First-principles data

Task: estimate the PBEsol result for orthorhombic CuInAsCl (space group I2₁2₁2₁, No. 24) (-1% biaxial strain in the (100) plane).
Answer: strain energy per atom 0.844 meV atom⁻¹ and average in-plane stress (σxx + σyy)/2 (tensile > 0) -0.452 GPa

Q: What does PBEsol give for NaYPb2O6 (space group P4/mmm)?
A: The crystallographic density Dx is 7.107 g/cm^3, the average nearest-neighbor distance is 2.257 Å, the lattice parameter a is 4.108 Å, the unit cell dimension c is 8.616 Å and the average Pb-site bond length (6 nearest neighbors) is 2.134 Å.

Task: estimate the PBEsol result for Pb2InNbO6 (space group P4/mmm) (remark: doubtful: it includes the strain energy of another functional's geometry).
Answer: formation enthalpy -1.76 eV/atom

Task: estimate the PBEsol result for LaTi2SbO6 (space group Cm) (at 4 GPa).
Answer: lattice parameter a 5.671 Å, unit cell dimension b 5.412 Å, unit cell dimension c 7.816 Å, crystallographic density Dx 6.298 g/cm^3, average nearest-neighbor distance 2.006 Å and smallest first-neighbour distance of antimony 2.210 Å

Task: estimate the PBEsol result for a 2D slab of CdBr₂.
Answer: lowest optical-branch frequency at the BZ center (negative for an imaginary mode) 74.53 cm⁻¹

Q: What does PBE give for tetragonal Sr₂HfNbO₆ (space group P4/mmm, No. 123) (+1.5% uniaxial strain along [001])?
A: The average Poisson strain is -0.285 %.

Task: estimate the PBE result for CSi7 (space group R3).
Answer: calculated band gap 0.00 eV

Task: estimate the PBE result for wurtzite InP.
Answer: Voigt–Reuss–Hill shear modulus 31.33 GPa, polycrystalline Young's modulus (Hill) 80.09 GPa, C11 105.5 GPa, C12 42.68 GPa and C13 30.98 GPa
When InP (F-43m) is measured, the shear modulus is 34.3 GPa (isotropic average of measured elastic constants) and the Young's modulus is 89 GPa.

Q: What does PBE+D3(BJ) give for rhombohedral PtNiTe₂ (space group R3m, No. 160) (+2.25% biaxial strain in the (0001) plane, other dimensions held)?
A: The average DOS within approximately ±0.2 eV of the Fermi level is 0.536 states/eV per atom, the ⟨vF⟩ is 6.637 10⁵ m/s, the strain energy per atom is 13.41 meV atom⁻¹ and the average in-plane stress (σxx + σyy)/2 (tensile > 0) is 4.521 GPa.

Q: What does LDA give for orthorhombic HfFe₆Ga₆ (space group Immm, No. 71) (+3% biaxial strain in the (001) plane)?
A: The longest Fe bond length in the first coordination shell is 2.603 Å and the lattice strain perpendicular to the (001) planes is -1.783 %.

Task: estimate the PBE result for orthorhombic NaNS₂ (space group Imm2, No. 44).
Answer: crystallographic density Dx 1.668 g/cm^3, average nearest-neighbor distance 1.845 Å, lattice parameter a 5.071 Å, unit cell dimension b 6.850 Å, unit cell dimension c 5.797 Å and mean first-shell distance at the S site 1.640 Å

Task: estimate the LDA result for ScTlS2 (space group P63/mmc) (-2% biaxial strain in the (10-10) plane).
Answer: strain energy per atom 7.242 meV atom⁻¹ and average in-plane stress (σxx + σyy)/2 (tensile > 0) -2.758 GPa